First-principles data

formula, symmetry, case, theory, volume [Å³ per atom], measured
Cu3W, Fm-3m, ε_biax = -2.4% in the (001) plane, r²SCAN-L, 12.8, -
FeGa3, P4_2/mnm, -, r²SCAN, 15.5, volume 16.12 Å³/atom (diffraction)
GeScSi, Cmcm, -, r²SCAN+rVV10, 17.4, -
C3H3IN2O3, P2_1/m, -, r²SCAN+D3(BJ), 12.9, -
MoNb6Ni5, Immm, -, PBEsol, 14.5, -
ordered La2Y2Sn0.5Ge1.5C, Amm2, -, PBEsol, 25.7, -
Sc4FeZn3, P4/mmm, -, HSEsol, 17.3, -
AuBiCa, P6_3/mmc, -, PBEsol, 26.5, AuBiCa (F-43m): volume 26.80 Å³/atom (diffraction)
AlPO4, Cmcm, -, SevenNet-l3i5 (machine-learned potential), 10.0, AlPO4 (P3121): volume 12.86 Å³/atom (diffraction)
ordered Cd0.5Hg0.5S0.75Se0.25, Pm, ε_biax = -0.75% in the (010) plane, LDA, 24.4, -
Ga2Se3, P6_1, ε_biax = -0.5% in the (10-10) plane, HSE06, 25.3, unstrained Ga2Se3 (Cc): volume 24.56 Å³/atom (diffraction)
La4O3, I4/mmm, ε_biax = +0.5% in the (001) plane, PBEsol, 19.3, -
LuNi6Se8, Fm-3m, -, r²SCAN, 23.9, -
GeNi3PdRu2Si2, Ama2, under an applied pressure of 1.5 GPa, PET-OMat-S (machine-learned potential), 12.6, -
ordered Hf0.5Zr0.5TiPd, I4/mmm, "I4/mmm-type order, 100% pairs of dissimilar atoms", SevenNet-0 (machine-learned potential), 18.2, -
TiZnMg2, P4/mmm, -, SevenNet-l3i5 (machine-learned potential), 18.3, -